First-principles data

| Compound | Symmetry | Case | Functional | Volume [Å³ per atom] | measured |
|---|---|---|---|---|---|
| ordered Ta0.5Nb0.5N | P-6m2 | - | PET-OMat-S (machine-learned potential) | 11 | - |
| Ti-Ta-Al compound TiTa2Al | P4/mmm | - | PET-OMAD-S (machine-learned potential) | 17 | - |
| Ag-Al compound AgAl | I41/amd | - | PBE | 17 | AgAl (R-3m): volume 17.18 Å³/atom (diffraction) |
| IrCuAl2 | P4/mmm | - | PBE | 14 | - |
| ScAgSe2 (scandium silver selenide) | P-3m1 | biaxial ε_∥ = -0.75%, (0001) plane | PET-OMAD-S (machine-learned potential) | 21 | - |
| beta-SrCN2 | - | biaxial ε_∥ = +0.8%, (0001) plane | PBEsol | 17 | unstrained SrCN2 (R-3m): volume 17.12 Å³/atom (293 K, diffraction) |
| InB2N2P | I-4m2 | - | PBEsol | 11 | - |
| RbKTe (rubidium potassium telluride) | F-43m | - | rSCAN | 49 | - |
| MgGeN2 | P3m1 | - | PBEsol | 12 | - |
| ordered Sn0.25Si0.75 | P3m1 | - | PET-OMAD-S (machine-learned potential) | 23 | - |
| GaBNAs | P-6m2 | - | LDA | 15 | - |
| TaWSi (tantalum tungsten silicide) | P3m1 | - | PBEsol | 16 | - |